DFT results

crystal	symmetry	theory	result	experimental value
hexagonal TaSeS	P63mc, hexagonal	DFT (LDA)	crystallographic density Dx 8.45 g cm⁻³; electronic DOS g(EF) 0.79 per eV per atom	-
tetragonal PbI2	P42/nmc, tetragonal	r²SCAN+rVV10	formation energy from the elements -0.63 eV per atom	PbI2 (P-3m1): formation enthalpy -175.5 kJ/mol (standard enthalpy quoted from a thermochemical table)